First-principles data

| Compound | Symmetry | System | Theory | Result | experiment |
|---|---|---|---|---|---|
| tetragonal HfTiN2 | I41/amd | - | DFT (PBEsol) | calculated band-gap energy 0.00 eV | - |
| trigonal LiSiS | P-3m1 | - | DFT (r2SCAN) | volumetric mass density 1.99 g/cm3; energy relative to the most stable decomposition products 101 meV/atom; atomisation energy per atom 3.97 eV atom⁻¹ | - |
| triclinic Mg2Ti3O8 | P-1 | (101)-oriented surface | DFT (r2SCAN) | E_surf 1.03 J/m² | - |
| hexagonal NaBeSb | P63/mmc | - | r2SCAN+rVV10 | mean atomic volume 22.6 A^3/atom | volume 23.10 Å³/atom (diffraction) |
| Si15C12N4 | I-43m | - | DFT (r2SCAN) | volumetric mass density 3.21 g/cm3; energy relative to the most stable decomposition products 47 meV/atom; atomisation energy per atom 6.30 eV atom⁻¹ | - |
| trigonal SiBCP | P3m1 | temperature: 300, grain: 20 | DFT (r2SCAN) | lattice thermal conductivity κL in the c direction at 300 K from the phonon BTE with the r2SCAN functional 312.11 W/m·K | - |
| orthorhombic CaGa2O4 | Pna21 | - | DFT (r2SCAN) | bulk modulus 88 GPa | - |
| trigonal Ag5Pb2O6 | P-31m | (11-21)-oriented surface | DFT (r2SCAN) | E_surf 0.64 J/m² | - |
| tetragonal HgZnSi2As4 | I-4 | - | HSEsol | mean atomic volume 22.1 A^3/atom | - |
| monoclinic LiAlSiTe4 | Pm | (001)-oriented surface | r2SCAN+rVV10 | E_surf 0.28 J/m² | - |
| Th3As4 | I-43d | carriers: electrons | a thermal average over PBEsol's bands (fitted to HSE06's, with spin-orbit coupling) | electron conductivity mass m*c from the HSE06 band structure 0.325 mₑ | - |
| HgTaSe2 | P-6m2 | gap: HSE06 | r2SCAN+rVV10, with independent particles | thickness giving an optical density (OD) of 3 at a wavelength of 193 nm 52 nm; film n at 193 nm 1.82; optical constant k of the film at 193 nm 2.05 | - |
| hexagonal Ba(N3)F | P63/mmc | - | hybrid DFT (HSE06) | optical dielectric constant 2.45; frequency of the softest optical mode at the Brillouin-zone center 20 1/cm; ω_max(Γ) with LO–TO splitting 2281 1/cm | - |
| Ge2SiAs | R-3m | - | r2SCAN+D4 | bulk modulus 44 GPa | - |
| orthorhombic CuPd3O4 | Cmmm | - | hybrid DFT (HSE06) | calculated direct band gap 1.45 eV | - |
| triclinic Al2Si2O7 | P-1 | - | hybrid DFT (HSE06) | mean atomic volume 10.4 A^3/atom | - |